Simulation summary

## ordered NbSe1.5Te0.5 in #156, ordered, space group P3m1, 20% unlike pairs
GGA-PBEsol results
DOS near EF (about ±0.4 eV): 0.731 states/eV per atom

## Ge3Si in P-6m2, +3% uniaxial strain along [0001], other dimensions held
r²SCAN results
average nearest-neighbor distance ⟨dNN⟩: 2.438 Å
shortest center-to-vertex distance in the Si coordination polyhedron: 2.429 Å
d_max from Si to its first coordination shell: 2.442 Å

## BiIn in #59, (001) biaxial strain, ε = -3%
RPBE+D3 results
DOS at the Fermi level: 0.451 states/eV per atom

## ordered Hf0.5Ti0.5Si in #11
GGA-PBE results
lattice parameter a: 5.142 Å
lattice parameter b: 3.715 Å
c lattice constant: 6.749 Å
crystal density: 7.278 g cm⁻³
average nearest-neighbor distance ⟨dNN⟩: 2.538 Å
β angle of the conventional unit cell: 90.97 degrees

## RuMo in #123, using the NbRu cell parameters
LDA results
computed band gap Eg: 0.00 eV
lab value: unstrained Mo0.5Ru0.5 (alloy): band gap 0 eV (a metal, no gap)

## ordered AlAs0.5Sb0.5 in #156
PBEsol+D3 results
computed band gap Eg: 0.39 eV

## CuInSe2 in P-4m2, at 2 GPa
PET-MAD-S 1.6 (machine-learned potential) results
cell volume per atom: 23.8 Å^3/atom
lab value: CuInSe2 (I-42d) at ambient pressure: volume 24.24 Å³/atom (diffraction)

## GdSc3O6 in Cm
MACE-MPA-0 (machine-learned potential) results
lowest q = 0 optical phonon frequency ν_opt (minus sign if imaginary): 69.81 cm⁻¹

## ordered Hf0.5Zr0.5O2 in #115, under biaxial strain of +1.5% in the (001) plane, other dimensions fixed
GGA-PBEsol results
static relative permittivity: 204.5
lab value: Hf0.5Zr0.5O2 (alloy, mixed orthorhombic/tetragonal): static permittivity 61 (298 K, 10 nm ALD film, oxygen-deficient (0.1 s ozone dose), 1 kHz, zero bias, small-signal capacitance)

## GeZrO4 in #59
WC results
effective mass of electrons: 0.29 m_0

## Cd6S3Se2Te in #157, -3% uniaxial deformation along [1-100]
PBE0@PBE results
computed lowest direct band-gap energy E_dir: 1.886 eV

## PbCoH3 in #63
r²SCAN+rVV10 results
formation enthalpy: 0.28 eV atom⁻¹

## PtCo2FeB4 in #6
r²SCAN results
remark: doubtful: it includes the strain energy of another functional's geometry
formation enthalpy: -0.12 eV atom⁻¹

## GeSi2C3 in I-4m2
GGA-PBEsol results
formation enthalpy: -0.05 eV atom⁻¹

## SbAuNiSn in #156
GGA-PBE results
formation enthalpy: -0.21 eV atom⁻¹

## Cr2Cs6O5 in #8, uniaxially strained by +1% along [100], zero transverse strain
GGA-PBE results
average nearest-neighbor distance ⟨dNN⟩: 2.398 Å
shortest center-to-vertex distance in the Cr coordination polyhedron: 1.786 Å
d_max from Cr to its first coordination shell: 1.858 Å

## Al2Ga3InP2As4 in #1
PET-OMAD-S (machine-learned potential) results
cell volume per atom: 22.7 Å^3/atom

## ZnTe in F-43m, +3% uniaxial strain along [110]
GGA-PBE results
remark: doubtful
mean electronic dielectric constant ε∞: 9.252
lab value: unstrained ZnTe (F-43m): electronic permittivity 7.3 (optical dielectric constant)

## Sn8Cu3Au5 in #12
MACE-MPA-0 (machine-learned potential) results
remark: without LO-TO splitting
ω_max(Γ): 178 cm⁻¹

## AlGa2BN4 in #25
r²SCAN+D3(BJ) results
direction-averaged hole mass mh (harmonic mean): 1.490 m_0

## TaGe2Sb in #156, using the VGe2Sb cell parameters
r²SCAN+D3(BJ) results
average nearest-neighbor distance ⟨dNN⟩: 2.632 Å
mean radius of the first coordination shell around the tantalum site: 2.710 Å

## BiSrSbO6 in #149, external pressure of 20 GPa
GGA-PBEsol results
lowest q = 0 optical phonon frequency ν_opt (minus sign if imaginary): -35.84 cm⁻¹
mean electronic dielectric constant ε∞: 4.154
polarization-averaged long-wavelength refractive index: 2.038
linear birefringence (e-ray index minus o-ray index): -0.206

## rutile TiO2 in P42/mnm, +0.75% biaxial strain in the (001) plane
PBE0 results
computed band gap Eg: 4.02 eV
lab value: unstrained TiO2 (rutile, P42/mnm): band gap 3.0 eV

## ReMoW2S8 in #187
PBE+D3(BJ) results
DOS near EF (about ±0.4 eV): 0.256 states/eV per atom
spin polarization near the Fermi level: 12.96 %
maximum local spin moment: 0.234 Bohr magnetons

## CdZnSc4O8 in F-43m
GGA-PBE results
cell volume per atom: 12.8 Å^3/atom

## HfWZr2Se8, 2D form
GGA-PBEsol results
E_vac − EF: 5.11 eV

## ordered PtSe0.5Te0.5, 2D form
GGA-PBE results
remark: without LO-TO splitting
ω_max(Γ): 175 cm⁻¹

## SnSiO4 in Pnc2
HSE06@PBE results
computed lowest direct band-gap energy E_dir: 4.473 eV

## Ga4SrCsH4 in #10
GGA-PBEsol results
DOS at the Fermi level: 0.141 states/eV per atom

## SnGeSeTe in Pmm2
GGA-PBEsol results
lattice parameter a: 4.153 Å
lattice parameter b: 5.910 Å
c lattice constant: 4.454 Å
crystal density: 6.043 g cm⁻³
average nearest-neighbor distance ⟨dNN⟩: 2.819 Å
shortest center-to-vertex distance in the Te coordination polyhedron: 2.984 Å

## SrAlGe in P-6m2
r²SCAN results
lowest q = 0 optical phonon frequency ν_opt (minus sign if imaginary): 65.32 cm⁻¹

## ordered Cd0.5Zn0.5S in #160, under biaxial strain of -1.5% in the (10-10) plane, other dimensions fixed
PET-OMat-S (machine-learned potential) results
remark: without LO-TO splitting
ω_max(Γ): 324 cm⁻¹